rhombohedral NaGdSSe (R3m), -3% biaxial strain parallel to (0001) by MACE-MPA-0 (machine-learned potential) => energy relative to the unstrained structure 13.95 meV atom⁻¹, average in-plane stress (tensile positive) -3.079 GPa
orthorhombic In2Sc4BN7 (Imm2) by DFT-PBE => E_f -0.67 eV/atom
orthorhombic barium calcium hafnium oxide (BaCaHf2O6) (Imm2) by DFT-r2SCAN (remark: doubtful: it includes the strain energy of another functional's geometry) => E_f -3.68 eV/atom
trigonal rubidium tin fluoride (Rb2SnF6) (P-3m1) by DFT-PBE => low-frequency dielectric constant 8.3
Y2ScAlO6 (P-6m2) by DFT-PBEsol => compression modulus 171 GPa
orthorhombic lead iron niobium oxide (Pb2FeNbO6) (Pmm2), alternating spin-up and spin-down (100) planes by DFT-PBEsol => net spin moment 0.00 μB/atom
trigonal intermetallic CoNiSn (P3m1) by vdW-DF => net spin moment 0.20 μB/atom
orthorhombic intermetallic AgAuSn8 (C222) by DFT (LDA) => density of electronic states g(E) within roughly 0.2 eV on either side of the Fermi level 0.451 states/eV per atom
zinc selenide (ZnSe), -1% strain applied along the [111] axis by RPBE => atomic volume 24.3 A^3/atom; vs experiment: unstrained ZnSe (F-43m): volume 22.76 Å³/atom (diffraction)
MoSTe, two-dimensional structure, +2% uniaxial strain along the shortest lattice vector by DFT-PBE => mean NN distance 2.530 Å, height difference Δz between the highest and lowest atoms 3.364 Å, min. Mo–1NN distance 2.434 Å, longest Mo–X distance (X = first-shell neighbor) 2.738 Å, resulting in-plane strain in the transverse direction -0.458 %
hexagonal Sr3BAsO3 (P63/mmc) by HSE06@PBE => theoretical energy gap 2.65 eV
wurtzite CdTe by DFT-PBEsol => frequency of the lowest Γ-point optical mode (negative values denote imaginary frequencies) 26.69 1/cm
cubic BaTiO3 (Pm-3m) by GW (G₀W₀@PBEsol) => theoretical lowest direct bandgap 3.255 eV; vs experiment: band gap 3.41 eV (thermal gap from high-temperature equilibrium conductivity (above 600 C), conductivity minimum vs PO2)
red HgI2 by rVV10 => electron effective mass 0.15 m0; vs experiment: HgI2 (phase not stated): electron mass 0.39 m_e (along c, polaron mass, at 5 K or lower, cyclotron resonance)
1T-SnSe2 by MACE-MPA-0+D3(BJ) (machine-learned potential) => arithmetic mean of the Voigt and Reuss shear moduli 15.97 GPa, Young's modulus (Voigt–Reuss–Hill average) 40.07 GPa, elastic stiffness coefficient c11 91.61 GPa, elastic stiffness coefficient c12 31.31 GPa, elastic stiffness coefficient c13 8.52 GPa, elastic stiffness coefficient c33 24.16 GPa
chromium chloride (CrCl3), two-dimensional structure by DFT (LDA) => electron affinity (EA) 4.79 eV